## HfZr2O6 (I4/mmm, #139), at 3 GPa
GGA-PBE results
electron effective mass: 0.80 m0

## chalcopyrite MgSiN2, +1.6% uniaxial strain along [001], other dimensions held
vdW-DF-cx results
remark: doubtful: it includes the strain energy of another functional's geometry
strain energy Es: 1.692 meV/atom

## Na2Cu2SeTe (P4mm, #99)
PET-OMat-S (machine-learned potential) results
remark: without LO-TO splitting
highest-frequency Γ mode without LO–TO splitting: 172 1/cm

## Sr2HfTiO6 (P4/mmm), -1.6% biaxial strain in the (001) plane
GGA-PBEsol results
remark: doubtful
strain energy Es: 9.175 meV/atom

## Zn2NBr (P3m1, #156)
HSE results
calculated direct gap Eg,dir: 1.196 eV
measured: Zn2NBr (Pna21): band gap = 3.28 eV

## BaFe2SnO6 (P4/mmm, #123)
PET-OMat-S (machine-learned potential) results
second-order elastic constant C44: 67.21 GPa
Poisson's ratio (Hill): 0.335

## cristobalite-type BPO4
SevenNet-0+D3(BJ) (machine-learned potential) results
ΔEf: -2.36 eV per atom

## YScIn2N4 (P2/m, #10)
GGA-PBE results
remark: doubtful
harmonic average of the effective mass of holes over crystal directions: 0.615 m0

## Bi2IBr (Cm, #8), +3% shear strain between [100] and [010]
PET-MAD-S 1.6+D3(BJ) (machine-learned potential) results
strain energy Es: 1.222 meV/atom
shear stress τ: 0.343 GPa

## MgCdTe2 (P4/mmm, #123)
GGA-PBEsol results
remark: without LO-TO splitting
highest-frequency Γ mode without LO–TO splitting: 169 1/cm

## MgZnO2 (P3m1, #156)
PBE0@PBE results
calculated VBM–CBM gap: 4.22 eV
measured: Mg0.5Zn0.5O (alloy): band gap = 4.5 eV (film, metastable solid solution)

## Ti3RuNi2As3 (Amm2, #38)
GGA-PBE results
lattice parameter a: 3.719 Å
length of lattice vector b: 11.02 Å
c lattice constant: 6.305 Å

## Pd3Ag2Cu7 (P-4m2)
GGA-PBEsol results
volume per atom: 13.1 A^3/atom

## hieratite (K2SiF6), +1.6% uniaxial strain along [001]
r2SCAN+D3(BJ) results
electron effective mass: 0.57 m0

## YAlO3 (Imma, #74), +1.5% uniaxial strain along [001], other dimensions held
GGA-PBEsol results
calculated direct gap Eg,dir: 4.241 eV

## bct Sn (I4/mmm, #139), -1.2% biaxial strain in the (110) plane
DFT-LDA results
near-Fermi-level density of states (DOS, window half-width ≈ 0.2 eV): 0.508 states/eV per atom
mean Fermi velocity ⟨vF⟩: 15.66 10⁵ m/s
mean in-plane stress (negative in compression): -0.977 GPa

## rhombohedral BiAlO3 (R3c, #161)
rSCAN results
remark: doubtful: it includes the strain energy of another functional's geometry
ΔEf: -2.34 eV per atom

## Mn3Rh2Al3 (P-6m2)
SevenNet-0 (machine-learned potential) results
shear modulus (VRH average): 41.87 GPa
Hill Young's modulus EH: 114.0 GPa
second-order elastic constant C11: 212.2 GPa
second-order elastic constant C12: 133.7 GPa
second-order elastic constant C13: 76.84 GPa
second-order elastic constant C33: 240.1 GPa

## 2H-SnS2
PBE+D3(BJ) results
static εr: 15.4
measured: static permittivity = 17.8 (in the basal plane)

## CaPb2 (P63/mmc, #194)
GGA-PBE results
volume per atom: 32.9 A^3/atom

## MnHg2Ga2 (Fmmm, #69), -2.4% biaxial strain in the (001) plane
GGA-PBE results
remark: not the ground state
net magnetic moment μ: 0.21 μ_B/atom

## cubic BaTiO3 (Pm-3m), +0.8% biaxial strain in the (110) plane
rigid-ion Morse (force field) results
strain energy Es: 1.746 meV/atom
mean in-plane stress (negative in compression): 2.695 GPa

## GeSiO4 (Cmmm, #65), -1.5% uniaxial strain along [100]
WC results
calculated direct gap Eg,dir: 3.124 eV

## siderite (FeCO3)
GGA-PBEsol results
remark: not the ground state
volume per atom: 9.4 A^3/atom
measured: volume = 9.75 Å³/atom (diffraction)

## Nb2RuIrO8 (Cmmm)
SevenNet-0 (machine-learned potential) results
remark: without LO-TO splitting
highest-frequency Γ mode without LO–TO splitting: 630 1/cm

## Fe2Pt3PdNi2 (Pmm2, #25), -1.6% uniaxial strain along [001]
DFT-LDA results
calculated VBM–CBM gap: 0.00 eV

## AlAs (R-3m, #166)
r²SCAN results
near-Fermi-level density of states (DOS, window half-width ≈ 0.2 eV): 0.351 states/eV per atom
mean Fermi velocity ⟨vF⟩: 7.247 10⁵ m/s

## VTiSi2 (Cmmm, #65)
GGA-PBEsol results
volume per atom: 13.5 A^3/atom

## LaFePtGe2 (I-4m2, #119)
GGA-PBEsol results
net magnetic moment μ: 0.48 μ_B/atom

## InB2AlP4 (Amm2)
GGA-PBEsol results
remark: doubtful: the k-points may have missed a band edge, or a crossing of bands
calculated VBM–CBM gap: 0.30 eV

## CaCd2P2 (P-3m1, #164)
GGA-PBEsol results
remark: without LO-TO splitting
highest-frequency Γ mode without LO–TO splitting: 254 1/cm

## chalcopyrite LiInSe2 (I-42d)
PBE0@PBE results
calculated VBM–CBM gap: 3.14 eV
measured: LiInSe2 (orthorhombic, Pna21): band gap = 2.86 eV (direct)